Within B3LYP, tetragonal KO$_{2}$ (I4/mmm) is found to have a calculated direct gap E$_{g}$^dir of 2.76 eV.
Measurements on K2Ti6O13 (C2/m) find a band gap of 3.5 eV (powder). jeppeite (K2Ti6O13) (C2/m) (on the r2SCAN structure) was studied in r2SCAN0, where its calculated direct gap E$_{g}$^dir equals 5.62 eV.
monoclinic WZnO$_{4}$ (on the r2SCAN structure) was studied in r2SCANh, where its calculated direct gap E$_{g}$^dir equals 4.18 eV.
Experiment gives Hg3Cs2S4 (Ibam) a band gap of 2.81 eV (direct). Hg$_{3}$Cs$_{2}$S$_{4}$ (Ibam) was studied in r2SCANh, where its calculated direct gap E$_{g}$^dir equals 2.90 eV.
γ-Ge3N4 (Fd-3m) (on the r2SCAN structure) was studied in HSE06 with spin-orbit coupling, where its calculated direct gap E$_{g}$^dir equals 3.47 eV.
Ta$_{2}$NiBa$_{3}$O$_{9}$ (P$\bar{3}$m1) was studied in HSE06+D3, where its calculated direct gap E$_{g}$^dir equals 5.12 eV.
Measurements on PbCl2 (Pnma) find a band gap of 4.88 eV (orthorhombic, 298 K). cotunnite (PbCl$_{2}$) (on the r2SCAN+rVV10 structure) was studied in G0W0 from r2SCAN, where its calculated direct gap E$_{g}$^dir equals 5.78 eV.
Experimentally, ZnF2 (P42/mnm) has a band gap of 7.0 eV. rutile ZnF$_{2}$ (P4$_{2}$/mnm) was studied in PBEsol, where its calculated direct gap E$_{g}$^dir equals 3.42 eV.
Within r2SCANh, SmNaP$_{2}$S$_{6}$ (P2$_{1}$/c) (on the r2SCAN structure) (remark: 4f levels left out) is found to have a calculated direct gap E$_{g}$^dir of 3.87 eV.
Bi$_{3}$O$_{4}$Cl (C2/c) (on the r2SCAN structure) was studied in evGW0, where its calculated direct gap E$_{g}$^dir equals 4.23 eV.
When ZnIn2Te4 (I-4) is measured, the smallest direct gap is 1.87 eV (reflectivity). ZnIn2Te4 (I-4) (on the r2SCAN+rVV10 structure) was studied in evGW0, where its calculated direct gap E$_{g}$^dir equals 2.03 eV.
Within HSEsol, half-Heusler SnNiTi is found to have a calculated direct gap E$_{g}$^dir of 1.61 eV.
Measurements on PbCO3 (Pnma) find a band gap of 4.4 eV. cerussite (PbCO$_{3}$) was studied in r2SCAN+D4, where its calculated direct gap E$_{g}$^dir equals 3.83 eV.
In the lab, InKSe2 (C2/c) shows a band gap of 2.71 eV (film, UV/visible spectroscopy). InKSe$_{2}$ (C2/c) (on the r2SCAN+rVV10 structure) was studied in G0W0 from r2SCAN, where its calculated direct gap E$_{g}$^dir equals 3.14 eV.
CdNa$_{2}$Ge$_{2}$Se$_{6}$ (Cc) (on the r2SCAN+rVV10 structure) was studied in DD-r2SCANH with spin-orbit coupling, where its calculated direct gap E$_{g}$^dir equals 2.92 eV.
When CdYCsSe3 (Cmcm) is measured, the optical gap is 2.54 eV (for light along the 11.1 Å axis, at an unstated temperature, by optical absorption, on a single crystal). CdYCsSe$_{3}$ (Cmcm) (on the r2SCAN+rVV10 structure) was studied in HSE06, where its calculated direct gap E$_{g}$^dir equals 3.14 eV.
CuGd$_{2}$O$_{4}$ (I4/mmm) was studied in HSEsol, where its calculated direct gap E$_{g}$^dir equals 2.96 eV.
Measurements on MnBi2Te4 (R-3m) find a band gap of 0.17 eV (single crystal, 30 K, infrared interband onset). MnBi$_{2}$Te$_{4}$ (R$\bar{3}$m) was studied in optB88-vdW, where its calculated direct gap E$_{g}$^dir equals 0.61 eV.
Within CAM-B3LYP, iridarsenite (IrAs2) (P21/c) (on the r2SCAN structure) is found to have a calculated direct gap E$_{g}$^dir of 3.84 eV.
Experimentally, In2HgTe4 (I-42m) has a band gap of 0.9 eV (defect stannite, single crystal, 300 K, direct, E perpendicular to c, electroreflectance). Within HISS, defect stannite In$_{2}$HgTe$_{4}$ (on the r2SCAN+rVV10 structure) is found to have a calculated direct gap E$_{g}$^dir of 1.45 eV.
Within HSE06+D3, ottemannite Sn$_{2}$S$_{3}$ is found to have a calculated direct gap E$_{g}$^dir of 1.10 eV.
Experimentally, CdLi2GeS4 (Pmn21) has a band gap of 3.15 eV. Within evGW0, wurtzite-stannite CdLi$_{2}$GeS$_{4}$ (on the r2SCAN structure) is found to have a calculated direct gap E$_{g}$^dir of 4.30 eV.
rhombohedral Sb$_{2}$Te$_{3}$ (R$\bar{3}$m) was studied in BLYP (remark: it relaxed far from the starting structure), where its calculated direct gap E$_{g}$^dir equals 0.89 eV.
Within LAK, RDP (RbH$_{2}$PO$_{4}$) (I$\bar{4}$2d) is found to have a calculated direct gap E$_{g}$^dir of 6.01 eV.
Within PBE0, RbPSe$_{6}$ (Pca2$_{1}$) is found to have a calculated direct gap E$_{g}$^dir of 3.52 eV.
KCN (Pmmn) was studied in B3LYP, where its calculated direct gap E$_{g}$^dir equals 7.59 eV.
Measurements on CuInSe2 (I-42d) find a band gap of 1.04 eV (chalcopyrite, single crystal, 300 K, spectroscopic ellipsometry). chalcopyrite CuInSe2 (I-42d) was studied in HSE06, where its calculated direct gap E$_{g}$^dir equals 0.83 eV.
Within HSE06, half-Heusler CoHfSb (F$\bar{4}$3m) is found to have a calculated direct gap E$_{g}$^dir of 2.52 eV.
Pb$_{2}$Nb$_{2}$O$_{15}$Se$_{4}$ (C2/c) (on the r2SCAN structure) was studied in G0W0 from PBE, where its calculated direct gap E$_{g}$^dir equals 4.59 eV.
SnAu$_{2}$K$_{2}$S$_{4}$ (P$\bar{1}$) was studied in rev-vdW-DF2, where its calculated direct gap E$_{g}$^dir equals 1.76 eV.
defect chalcopyrite Ga$_{2}$ZnS$_{4}$ (on the r2SCAN structure) was studied in B3LYP, where its calculated direct gap E$_{g}$^dir equals 3.80 eV.
neighborite (MgNaF$_{3}$) was studied in r2SCAN+D4, where its calculated direct gap E$_{g}$^dir equals 8.08 eV.